Computed values

Compound & Space group & Case & Method & Remark & Highest phonon wavenumber at q = 0 (without LO–TO splitting) [1/cm] & experiment \\
\hline
orthorhombic nickel germanide & Pnma, No. 62 & - & PBEsol & without LO-TO splitting & 279 & - \\
wurtzite InP & P63mc & +3% uniaxial strain along [0001] & GFN1-xTB (tight binding) & without LO-TO splitting & 330 & unstrained InP (zinc blende (B3), F-43m): highest zone-centre phonon 306.9 cm⁻¹ (confocal micro-Raman) \\
FePtCo$_6$ & P4/mmm, No. 123 & - & EAM (force field) & without LO-TO splitting & 303 & - \\
CrNiC$_2$O$_6$ & R-3, No. 148 & - & PET-OMat-S (machine-learned potential) & without LO-TO splitting & 1378 & - \\
Al2NP & P-4m2 & - & PET-OMAD-S (machine-learned potential) & without LO-TO splitting & 534 & - \\
LaGa2 & P6/mmm & - & MACE-MPA-0 (machine-learned potential) & without LO-TO splitting & 223 & - \\
In3GaSb2As2 & P-4m2 & - & PBEsol & without LO-TO splitting & 226 & - \\
ZrPtSi & F-43m & on the lattice of TiPtSi & PBE & without LO-TO splitting & 315 & - \\
ZrNBr (zirconium nitride bromide) & - & two-dimensional (2D) nanosheet, under an in-plane biaxial strain of +1% & SevenNet-l3i5+D3(BJ) (machine-learned potential) & without LO-TO splitting & 600 & - \\
Mg$_2$AgBiO$_4$ & Pmc2$_1$, No. 26 & - & MACE-MPA-0 (machine-learned potential) & without LO-TO splitting & 562 & - \\
WSeTe & - & two-dimensional (2D) nanosheet & PBE & without LO-TO splitting & 273 & - \\
Ni3Ag3Sn2 & Pmm2 & - & MACE-MPA-0 (machine-learned potential) & without LO-TO splitting & 184 & - \\
TaZrTi$_2$O$_8$ & Cmm2, No. 35 & - & SevenNet-0 (machine-learned potential) & without LO-TO splitting & 683 & - \\
CsCl-type MgPd & Pm-3m, No. 221 & - & CHGNet 0.3.0 (machine-learned potential) & without LO-TO splitting & 139 & - \\
V$_4$NbC$_5$ & I4/mmm, No. 139 & - & PET-OMat-S (machine-learned potential) & without LO-TO splitting & 681 & - \\
In2Al3P5 & Imm2 & -1% biaxial strain in the (100) plane & PBEsol & without LO-TO splitting & 446 & - \\
Ga2PSb & P-4m2 & +3% biaxial strain in the (001) plane & PET-OMAD-S (machine-learned potential) & without LO-TO splitting & 306 & - \\
MnFe$_2$Ni & P3m1, No. 156 & - & SevenNet-0 (machine-learned potential) & without LO-TO splitting & 403 & - \\
NaAsSSe & R3m, No. 160 & - & PBE & without LO-TO splitting & 255 & - \\
GaAl$_2$N$_3$ & P3m1, No. 156 & - & CHGNet 0.3.0+D3(BJ) (machine-learned potential) & without LO-TO splitting & 718 & - \\
hexagonal sodium bismuthide & P6$_3$/mmc, No. 194 & - & PBE & without LO-TO splitting & 194 & - \\
rhombohedral bismuth selenide & - & - & MACE-MPA-0+D3(BJ) (machine-learned potential) & without LO-TO splitting & 189 & highest zone-centre phonon 177.7 cm⁻¹ (4 K, Raman scattering) \\
S (sulfur) & P3$_2$21, No. 154 & ε$_{biax}$ = +0.75% in the (0001) plane & r2SCAN+D3(BJ) & without LO-TO splitting & 508 & unstrained S (orthorhombic (rhombic), Fddd): highest zone-centre phonon 473 cm⁻¹ (polycrystal, 300 K, Raman-active Ag internal mode, Raman scattering) \\
RbAg$_2$I$_3$ & Cmcm, No. 63 & - & PBEsol & without LO-TO splitting & 159 & - \\
CaMgH4 & P21/m & -2.25% biaxial strain in the (010) plane & PET-OMat-S (machine-learned potential) & without LO-TO splitting & 1370 & - \\
MgCo$_2$O$_3$ & P3m1, No. 156 & - & rigid-ion Morse (force field) & without LO-TO splitting & 668 & - \\
LaScO$_3$ (lanthanum scandate) & P3m1, No. 156 & - & MACE-MPA-0+D3(BJ) (machine-learned potential) & without LO-TO splitting & 566 & - \\
rock-salt silicon carbide & - & - & PET-OMat-S (machine-learned potential) & without LO-TO splitting & 417 & SiC (3-layer polytype, F-43m): highest zone-centre phonon 795 cm⁻¹ (Raman) \\
NbCrN & P4/nmm, No. 129 & ε$_{biax}$ = -1% in the (001) plane & PET-MAD-S 1.6 (machine-learned potential) & without LO-TO splitting & 628 & - \\
NaCuSnN$_2$ & P-4m2, No. 115 & - & PBEsol & without LO-TO splitting & 422 & - \\
In$_2$Se (indium(I) selenide) & I4/mmm, No. 139 & in the Ag$_2$Se lattice & SevenNet-l3i5 (machine-learned potential) & without LO-TO splitting & 172 & - \\
MgZnO$_2$ & P3m1, No. 156 & - & LDA & without LO-TO splitting & 572 & - \\